Simulation summary

K2CP2 (No. 12) by HSE06 → calculated band gap 2.27 eV
Cu4PdSr (No. 187) by GAM → energy of formation -0.03 eV/atom
Pd2Ag7 (No. 139) by EAM (force field) → volume 16.5 Å³/atom
SnSeHBr (No. 160) by rev-vdW-DF2 → density of states within about 0.2 eV of the Fermi level 0.647 states/eV per atom, mean Fermi velocity 3.346 10⁵ m/s
HfGeO4 (No. 119) by PBEsol → volume 12.3 Å³/atom; vs expt.: HfGeO4 (I41/a): volume 10.34 Å³/atom (diffraction)
Zr8SiC3 (No. 166) by SevenNet-l3i5 (machine-learned potential) → elastic constant C44 25.14 GPa, Poisson's ratio (Hill average) 0.325, longitudinal speed of sound in a polycrystal 5.215 km/s, transverse speed of sound in a polycrystal 2.655 km/s, elastic Debye temperature 329.7 K
Pd2TiZrSi2 (No. 115) by r2SCAN → energy of formation -0.76 eV/atom
MgCaSb (No. 139), -2% [001] uniaxial strain by r2SCAN+rVV10 → density of states within about 0.2 eV of the Fermi level 0.212 states/eV per atom
In4Se3S2 (No. 12) by TM → calculated band gap 0.00 eV
InVTiC (No. 186) by SevenNet-0 (machine-learned potential) → energy of formation -0.57 eV/atom
Al2Cu2Se3Te (No. 6) by HSE06+D3(BJ) (remark: doubtful) → calculated smallest direct gap 0.632 eV
CuCo3Ta2 (No. 166) by HSE06 → volume 12.6 Å³/atom
AmOBr, two-dimensional structure, under an in-plane biaxial strain of +0.75% by HSE06 → net moment 2.00 μB/atom
FeCaSi2O6 hedenbergite, FM state by PBEsol → largest spin moment on one atom 3.397 μB
AlInTeSe2 (No. 8) by HSE06+D3(BJ) → calculated smallest direct gap 1.036 eV, hole mass (harmonic mean over directions) 0.582 m_e
Zn4SeTe2S (No. 8), +1.6% strain along the [001] axis, no transverse cell relaxation by optB88-vdW → mean electron mass 0.10 m_e